Calculated properties

| formula | symmetry | theory | result | expt. |
|---|---|---|---|---|
| bismuthinite (Bi2S3) | Pnma | r2SCAN+D3 | unit cell dimension a 11.359 angstrom; lattice constant b 3.984 angstrom; unit-cell edge length c 11.071 angstrom | a = 11.322 Å (powder X-ray diffraction, on the paper's own axes) |
| AlVTe₂O₈ | P2₁/c | AM05 | unit cell dimension a 8.097 angstrom; lattice constant b 4.851 angstrom; unit-cell edge length c 17.604 angstrom; interaxial angle β 112.53 deg | a = 7.935 Å (298 K, X-ray diffraction, on the paper's own axes) |